At the DFT (r2SCAN) level, TaMoC2 (space group #174) shows a volume of 12 Å³ per atom.

At the PET-OMAD-S (machine-learned potential) level, MgLaCu2 (space group #194) shows a volume of 20 Å³ per atom.

At the vdW-DF-cx level, Au2AsPSe8 (space group #1) shows a volume of 28 Å³ per atom.

According to optB88-vdW, MoN2 (space group P6422) has a volume of 21 Å³ per atom.

According to PET-OMat-S (machine-learned potential), ordered Sn0.5Ge0.25Si0.25 (space group #25) (1 GPa) has a volume of 28 Å³ per atom.

At the rVV10 level, In6TeS5 (space group #8) shows a volume of 29 Å³ per atom.

At the r2SCAN+D3(BJ) level, ordered Sr0.5Ca0.5S (space group #123) (biaxially strained by +3% in the (001) plane) shows a volume of 26 Å³ per atom.

According to MACE-MPA-0 (machine-learned potential), NiAu3 (space group #123) (biaxially strained by -1.5% in the (001) plane) has a volume of 16 Å³ per atom.

According to MACE-MPA-0 (machine-learned potential), SrAlGaB2O7 (space group #146) has a volume of 15 Å³ per atom.

At the DFT (PBEsol) level, Hf2TiTe3H6 (space group #8) shows a volume of 13 Å³ per atom.

At the DFT (r2SCAN) level, NaLi2BrI2 (space group #139) (4 GPa) shows a volume of 24 Å³ per atom.

According to DFT (r2SCAN), IrPt (space group #129) has a volume of 15 Å³ per atom.

At the DFT (r2SCAN) level, PdB (space group #141) shows a volume of 11 Å³ per atom.

According to HISS, ordered Rb0.5K0.5HI2 (space group #23) has a volume of 37 Å³ per atom.

At the hybrid DFT (HSE06) level, Sc3CoIn2 (space group #123) (biaxially strained by -2.4% in the (110) plane) shows a volume of 20 Å³ per atom.

At the DFT (r2SCAN) level, Ca3SnF2 (space group #63) (biaxially strained by +0.8% in the (001) plane) shows a volume of 23 Å³ per atom.

At the HISS level, cubic BaFeO3 (space group Pm-3m) shows a volume of 12 Å³ per atom. Experimentally, BaFeO3 (R3m) has a volume of 13.08 Å³/atom (293 K, diffraction).

According to hybrid DFT (HSE06), KCl2 (space group #12) has a volume of 34 Å³ per atom.

At the PET-OMat-S (machine-learned potential) level, Ta2NbMo3 (space group #123) shows a volume of 17 Å³ per atom.

According to DFT (r2SCAN), ordered YHf0.75Zr0.25Bi (space group #12) has a volume of 26 Å³ per atom.

According to r2SCAN+rVV10, Ag2Cu2TiTe4 (space group #121) (biaxially strained by +1.5% in the (001) plane) has a volume of 26 Å³ per atom.

At the Stillinger-Weber (force field) level, ZnSe (space group #87) shows a volume of 30 Å³ per atom. Experimentally, ZnSe (F-43m) has a volume of 22.55 Å³/atom (diffraction).

At the DFT (r2SCAN) level, SrYPt2Zn (space group #22) shows a volume of 23 Å³ per atom.

At the DFT (r2SCAN) level, ScSbO4 (space group #65) (-0.8% strain applied along the [010] axis) shows a volume of 12 Å³ per atom.

At the DFT (r2SCAN) level, Al5P3As2 (space group I-4m2) shows a volume of 21 Å³ per atom.

According to HSE06+D3(BJ), TiWS2Se2 (space group #164) (6 GPa) has a volume of 17 Å³ per atom.

At the hybrid DFT (HSE06) level, TaNb2Mo3 (space group #65) shows a volume of 16 Å³ per atom.

At the DFT (r2SCAN) level, VMo2CrO6 (space group #146) (6 GPa) shows a volume of 10 Å³ per atom.

According to DFT (PBEsol), Sr2Sn3O8 (space group #12) has a volume of 15 Å³ per atom.

At the DFT (r2SCAN) level, MgRuO4 (space group #30) (biaxially strained by +0.8% in the (001) plane) shows a volume of 11 Å³ per atom.

According to rev-vdW-DF2, SnTe (space group Pnma) (at 4 GPa) has a volume of 29 Å³ per atom. When SnTe (Fm-3m) at ambient pressure is measured, the volume is 31.45 Å³/atom (diffraction).

According to r2SCAN+SOC, Rb2LiIrI6 (space group #164) has a volume of 39 Å³ per atom.